DFT results

compound	space group	system	experiment	functional	remark	result
MgB7	C2/m	-	MgB7 (Imma): band gap 1.9 eV (single crystal, UV-vis spectroscopy)	TM	-	calculated widest band gap in the vicinity of the Fermi level 1.429 eV; calculated E_gap (HOMO-LUMO) 1.429 eV
(110)-oriented intermetallic MgPd₂Ga surface	Fm3̄m	8.7-Å-thick slab	-	HSE06 hybrid DFT	-	WF 4.5 eV
tantalum molybdenum silicide (TaMoSi)	Ima2	-	-	r2SCAN meta-GGA	-	cell length a 5.009 Å; cell length b 6.047 Å; c-axis length 6.039 Å; ρ 11.08 g/cm³; average nearest-neighbor distance ⟨dNN⟩ 2.558 Å; shortest interatomic distance d_min 2.504 Å
(0001)-oriented intermetallic Mg₃Ag₂Ga₄Al₂ surface	P3̄m1	12.2-Å-thick slab	-	BEEF-vdW	-	electronic DOS in a window of about ±0.2 eV centered on the Fermi energy 0.339 states/eV per atom
plutonium manganese silicide (PuMn₂Si₂)	I4/mmm	(100) face, 5.7-Å-thick slab	-	DFT-LDA	doubtful	WF 4.1 eV
Ta₄NbCN₄	P3m1	niobium-site molybdenum, substitution level 1/4	-	MS-B86bl	doubtful: it includes the strain energy of another functional's geometry	substitution energy 0.5 eV
Ir₂S₃ (iridium sesquisulfide)	Pbcn	-	-	HSE06 hybrid DFT	-	calculated band-gap energy 1.8 eV
tantalum tungsten molybdenum selenide (TaW₂MoSe₈)	Cm	-	-	OFR2	-	electronic DOS in a window of about ±0.4 eV centered on the Fermi energy 0.276 states/eV per atom